Simulation summary

Compound, Symmetry, Theory, Remark, Computed E_gap [eV], experiment
CdZnSeS, "P3m1, #156", HSE06, -, 1.66, "Cd0.5Zn0.5S0.5Se0.5 (wurtzite, P63mc): band gap 2.45 eV (film, 300 K, optical transmission)"
Hf₆As₂S, "C2/m, #12", r2SCAN, -, 0.00, -
NaYSi₂O₆, "C2/c, #15", r2SCAN, -, 5.69, -
Sc₆P₃SeS₂, "C2/m, #12", r2SCAN, -, 0.00, -
RbNaTe, "P4/nmm, #129", HSE06, -, 2.82, -
SrNpAs₂, "R-3m, #166", HSE06, -, 0.00, -
DyOI, P4/nmm, r2SCAN+rVV10, 4f levels left out, 3.87, -
spinel CdCr₂O₄, -, HSE06, -, 3.81, -
C3H6O2, P21/c, HSE06, -, 6.80, -
AgCu₂SbTe₄, "I-42m, #121", HSE06, -, 0.00, -
Li10Zn4O9, P42/nmc, HSE06, -, 4.14, -
K₃Sc₃TiS₈, "R-3m, #166", r2SCAN, -, 1.29, -